{"formula": "Sn₄HfS₄Se₆", "sg": "P3m1, no. 156", "xc": "LDA", "remark": "doubtful: it includes the strain energy of another functional's geometry", "formation energy per atom [eV atom⁻¹]": -0.6}
{"formula": "CrHfCN", "sg": "P2₁/c, no. 14", "xc": "r2SCAN+rVV10", "calculated energy band gap [eV]": 0.0}
{"formula": "NdGaO₃", "sg": "Pm3̄m, no. 221", "observed": "NdGaO3 (Pnma): volume = 11.44 Å³/atom (diffraction)", "xc": "PBEsol", "cell volume per atom [Å³ per atom]": 11}
{"formula": "Na2HgSnCl6", "sg": "R3", "xc": "HSE06", "remark": "doubtful: it includes the strain energy of another functional's geometry", "formation energy per atom [eV atom⁻¹]": -1.2}
{"formula": "Mg3NbIr4", "sg": "I4/mmm", "xc": "HISS", "remark": "doubtful: it includes the strain energy of another functional's geometry", "E − E(P4/mmm ordering) [meV atom⁻¹]": 24.66}
{"formula": "TiIrCu4", "sg": "F-43m", "xc": "mBEEF", "formation energy per atom [eV atom⁻¹]": -0.2}
{"formula": "WTiSi2", "sg": "Pmn21", "case": "-3.6% biaxial strain in the (010) plane", "xc": "PBEsol", "cell volume per atom [Å³ per atom]": 14}
{"formula": "Sn₂Ge₂SeTe₃", "sg": "Cm, no. 8", "case": "sheared by +1.5% between the [010] and [001] axes", "xc": "PBEsol", "total energy per atom referenced to zero strain [meV atom⁻¹]": 0.673, "τ [GPa]": 0.521}
{"formula": "Sc3Sb2Bi", "sg": "P63/mmc", "xc": "WC", "DOS near E_F (about ±0.4 eV) [states/eV per atom]": 0.267}
{"formula": "BaMgCu", "sg": "P4/nmm, no. 129", "case": "-1% (001) biaxial strain", "xc": "r2SCAN", "out-of-plane strain normal to (001) [%]": 1.327}
{"formula": "Nb2MoS2Se4", "sg": "P3m1", "xc": "r2SCAN+rVV10", "DOS near E_F (about ±0.2 eV) [states/eV per atom]": 0.574}
{"formula": "21H-SiC", "sg": "P3m1", "case": "+2% biaxial strain in the (0001) plane", "observed": "unstrained SiC (2H): band gap = 3.33 eV (low temperature)", "xc": "PBEsol", "calculated energy band gap [eV]": 1.4}
{"formula": "La₂AgAs₂O", "sg": "C2/m, no. 12", "case": "+1.6% axial strain along [001] at fixed cross-section", "xc": "PBEsol", "calculated energy band gap [eV]": 0.0}
{"formula": "V₂SiGe", "sg": "Pmc2₁, no. 26", "xc": "PBEsol", "net spin moment [μB/atom]": 0.2}
{"formula": "BaBiCuS₃", "sg": "Cmcm, no. 63", "case": "fixed BaYCuS₃ cell", "xc": "PBEsol", "calculated lowest direct bandgap [eV]": 1.924}
{"formula": "AlSeF", "sg": "P1̄, no. 2", "case": "fixed AlTeF cell", "xc": "vdW-DF2", "calculated lowest direct bandgap [eV]": 2.204}
{"formula": "CaWO₄", "sg": "P2/c, no. 13", "observed": "CaWO4 (I41/a): formation enthalpy = -392.5 kcal/mol (298 K)", "xc": "HSE06", "formation energy per atom [eV atom⁻¹]": -2.7}
{"formula": "Au₂ZnIn₃", "sg": "Pn3̄m, no. 224", "xc": "optB88-vdW", "formation energy per atom [eV atom⁻¹]": -0.2}
{"formula": "cubic antiperovskite Ca3GeO", "sg": "Pm-3m", "observed": "volume = 21.14 Å³/atom (diffraction)", "xc": "MACE-MPA-0 (machine-learned potential)", "cell volume per atom [Å³ per atom]": 22}
{"formula": "Ni₃Pd₃Ga₂", "sg": "Pmmm, no. 47", "xc": "HSEsol", "remark": "doubtful", "VRH shear modulus G [GPa]": 69.94, "isotropic Young's modulus in the Voigt–Reuss–Hill (VRH) scheme [GPa]": 185.0, "ν (Hill average)": 0.322, "longitudinal wave velocity of the polycrystalline aggregate [km s⁻¹]": 5.115, "shear sound speed (polycrystalline) [km s⁻¹]": 2.619, "elastic-constant Debye temperature T_D [K]": 372.2}
{"formula": "Pb₃Mg₂Se₂Te₃", "sg": "R3m, no. 160", "xc": "r2SCAN", "formation energy per atom [eV atom⁻¹]": -0.8}
{"formula": "Mg₃ZnPb₂S₄Se₂", "sg": "P1, no. 1", "xc": "PET-OMAD-S (machine-learned potential)", "remark": "without LO-TO splitting", "highest-frequency Γ mode without LO–TO splitting [cm⁻¹]": 374}
{"formula": "MgSnF₆", "sg": "P3̄1c, no. 163", "xc": "MVS", "effective mass of electrons [mₑ]": 0.66}
{"formula": "Ti5Mg3", "sg": "Cmmm", "xc": "PET-OMAD-S (machine-learned potential)", "remark": "without LO-TO splitting", "highest-frequency Γ mode without LO–TO splitting [cm⁻¹]": 328}